First-principles data

DyO₄V (I4₁/amd, No. 141), (110) facet, film thickness 5.0 Å / HSEsol / computed bandgap: 4.55 eV [experiment: DyO4V (I41/amd): optical gap 3.72 eV (roughly, at an unstated temperature, by diffuse reflectance, on a polycrystal)]
CuIr (P4/nmm, No. 129), (110) facet, film thickness 7.7 Å / HSE06 / computed bandgap: 0.00 eV
Cu₄MnSeTe₃ (Cm, No. 8) / HSE06 / computed bandgap: 0.00 eV
SnV₂ (I4/mmm, No. 139), (110) facet, film thickness 6.9 Å / PBEsol / computed bandgap: 0.00 eV
MoS₂Se₂V (Cm, No. 8) / vdW-DF-cx / computed bandgap: 0.00 eV
AgCu3Al2 (P3m1) / optPBE-vdW / computed bandgap: 0.00 eV
BCr₂Pt₆, (111)-cut slab, thickness: approx. 14 Å, indexing: ordered cell / HSE12 / computed bandgap: 0.00 eV
Br₂K (C2/m, No. 12), (010) facet, film thickness 9.8 Å / TASK / computed bandgap: 2.85 eV
BiLu₂N (P4/nmm, No. 129) / r2SCAN / computed bandgap: 0.00 eV
Co5CuGa4 (P4/mmm), (110) surface, 6.0 Å film / HSE06 / computed bandgap: 0.00 eV
zinc-blende CSn (F-43m, No. 216) / LDA / computed bandgap: 0.94 eV
As₂Co₂Ni₃ (Ibam, No. 72), (110) facet, film thickness 10.0 Å / LDA / computed bandgap: 0.00 eV
Al₂CaGa, (001)-cut slab, ~11 Å thick, indexed on the ordered crystal's axes, outermost Al replaced by Sn / PBEsol / computed bandgap: 0.00 eV
ordered Cs₀.₅Li₂.₅Bi (P3m1, No. 156) / B1WC / computed bandgap: 0.53 eV
Sc4ZrN5 (Immm), (010) surface, 4.5 Å film / HSE12s / computed bandgap: 0.00 eV
PdSe2, (11-20) film, about 8 Å thick, with Sn for the outermost Pd / HISS / computed bandgap: 0.00 eV
RbEuS2 (R-3m), (11-20) surface, 4.1 Å film / PBEsol (remark: doubtful: the gap is so narrow that the bands may be crossed or inverted) / computed bandgap: 0.04 eV
InSbSn (P3m1, No. 156) / HSE06 / computed bandgap: 0.00 eV
AsSe₃Sn (P6₃mc, No. 186) / MS-PBEl / computed bandgap: 0.00 eV
NbSi (P2₁3, No. 198), (001) facet, film thickness 7.5 Å / r²SCAN+rVV10 / computed bandgap: 0.00 eV
ordered Hf₁.₅Zr₀.₅BiAs (P3m1, No. 156), (11-20) facet, film thickness 9.8 Å / PBEsol / computed bandgap: 0.00 eV
BCo₂Fe, (010)-cut slab, around 10 angstroms thick, outermost cobalt swapped out for nickel / HSE06 / computed bandgap: 0.00 eV
Al₅Ni₃PtRu (P4mm, No. 99) / HSE12 / computed bandgap: 0.00 eV
AgBSe2, (110) film, about 8 Å thick (on the ordered crystal's own axes), with S for the outermost Se / sX-LDA / computed bandgap: 2.50 eV
ordered SnTe₀.₂₅S₁.₇₅ (Fmm2, No. 42) / HSE06+D3(BJ) / computed bandgap: 1.11 eV
TaNiSi (R-3m), (11-20) surface, 7.7 Å film / r2SCAN / computed bandgap: 0.00 eV
Cu₅Ge (C2/m, No. 12), (100) facet, film thickness 15.3 Å / WC / computed bandgap: 0.00 eV
NiS₄Zr₂ (Cm, No. 8), (010) facet, film thickness 3.6 Å / r²SCAN+rVV10 / computed bandgap: 0.99 eV
MgN₂W (P6₃/mmc, No. 194) / r2SCAN / computed bandgap: 1.20 eV
rock-salt CdO, (001) facet, film thickness 7.1 Å / PBEsol / computed bandgap: 0.00 eV [experiment: bulk CdO (rocksalt, Fm-3m): band gap 0.84 eV (300 K, indirect)]
epsilon-InSe (P-6m2, No. 187), freestanding sheet, N = 2 layers / HSE06@PBE / computed bandgap: 1.71 eV [experiment: InSe (P-6m2): optical gap 1.9 eV (film, 2 layers, 300 K, photoluminescence)]
GeP (R-3m, No. 166), freestanding sheet, 1-layer / r²SCAN+D3(BJ) / computed bandgap: 1.58 eV [experiment: bulk GeP (C2/m): band gap 0.9 eV]